Calculated properties

| crystal | space group | system | theory | result | observed |
|---|---|---|---|---|---|
| lanthanum arsenide (La4As3) | I4/mmm | (001)-oriented surface | r²SCAN+rVV10 | surface energy 0.82 J/m² | - |
| Cu8AlGe | P21 | - | r²SCAN | elastic shear modulus 57 GPa; elastic modulus (E) 151 GPa | - |
| ErSi | Pnma | - | r²SCAN+rVV10 | volume 20.6 Å^3/atom | ErSi (Cmcm): volume = 20.49 Å³/atom (diffraction) |
| BaKNbO6Ti | Pm | - | r²SCAN | maximum thickness-extensional electromechanical coupling k_t² 51.7 %; maximum longitudinal piezoelectric constant e33 7.72 C/m2; maximum effective transverse piezoelectric coefficient e31,f 16.98 C/m2; maximum piezoelectric voltage constant g33 128.3 mV m/N; highest thin-film figure of merit for energy harvesting (e31,f²/ε) 137.3 GPa; piezoelectric d coefficient for hydrostatic loading 28.0 pC/N | - |
| cesium nickel oxide (Cs2NiO2) | I4/mmm | temperature: 300 | Boltzmann equation in r²SCAN+U | average frequency-normalised phonon broadening at room temperature from r2SCAN+U Boltzmann transport calculations 11.42 % | - |
| mercury indium telluride (HgIn2Te4) | P-42c | temperature: 600, bands: hse06, carriers: holes, doping: 19 | perturbation theory (r²SCAN) | clamped-ion permittivity ε∞ used for AMSET transport calculations 9.7 | - |
| Tl2AgGa3Al4S12 | P21 | temperature: 300 | Boltzmann equation in PET-MAD, on a structure that the potential relaxed and DFT didn't | MLIP-BTE ⟨κ_lat⟩ at room temperature 0.42 W m-1 K-1; maximum directional lattice thermal conductivity κ_lat at room temperature (BTE with MLIP force constants) 0.51 W m-1 K-1; lattice thermal conductivity along the least conductive direction at room temperature (BTE, machine-learned potential) 0.33 W m-1 K-1; ratio of largest to smallest principal lattice thermal conductivity at room temperature from the phonon Boltzmann equation with a machine-learnt potential 1.56; mean lattice contribution to the thermal conductivity at room temperature with all elements monoisotopic (Boltzmann equation, machine-learnt potential) 0.42 W m-1 K-1; mean frequency-normalised phonon linewidth at room temperature from MLIP-based Boltzmann transport 3.84 % | - |
| zeta-V2O5 | C2/m | temperature: 300 | r²SCAN | largest principal value of the r2SCAN BTE lattice thermal conductivity tensor at room temperature 8.07 W m-1 K-1; isotope-pure κph at room temperature, averaged over directions (BTE, r2SCAN) 4.92 W m-1 K-1; four-phonon scattering rate of heat-carrying phonons normalized to their total rate at room temperature (Boltzmann equation, r2SCAN functional) 14.4 %; Λ50 at room temperature (phonon BTE, r2SCAN) 25.8 nm; κL along a at room temperature (BTE, r2SCAN) 2.86 W m-1 K-1; component of the lattice thermal conductivity tensor along b at room temperature (DFT-r2SCAN, BTE) 8.07 W m-1 K-1 | V2O5 (Pmmn): thermal conductivity = 4.4 W/(m K) (298 K) |
| Cu4GeO4 | I-4m2 | - | r²SCAN+U | formation enthalpy -0.92 eV/atom | - |
| bismuth indium telluride (BiInTe) | Pnma | - | optB88-vdW | computed smallest direct gap 0.38 eV | - |
| AgBa4Ca2Hf8NdO24 | Pm | temperature: 300 | r²SCAN | c-axis phonon thermal conductivity κph at room temperature (Boltzmann transport equation, r²SCAN meta-GGA) 2.02 W m-1 K-1 | - |
| SrY5P2S4 | P-3m1 | - | r²SCAN, from the optical spectrum | plasma frequency of the conduction electrons 3.59 eV | - |
| Ba4BrI3K8SSe11Y4 | P21/m | - | r²SCAN | formation enthalpy -2.01 eV/atom | - |
| demicheleite-(I) (bismuth sulfoiodide) | - | - | HSE06 | computed smallest direct gap 2.59 eV | smallest direct gap = 1.63 eV (room-temperature photoluminescence peak) |
| γ-selenium dioxide | Pmc21 | - | r²SCAN+rVV10 | elastic shear modulus 17 GPa; elastic modulus (E) 44 GPa | - |
| DyScSe3 | Pnma | - | r²SCAN+rVV10 | formation enthalpy -2.07 eV/atom | - |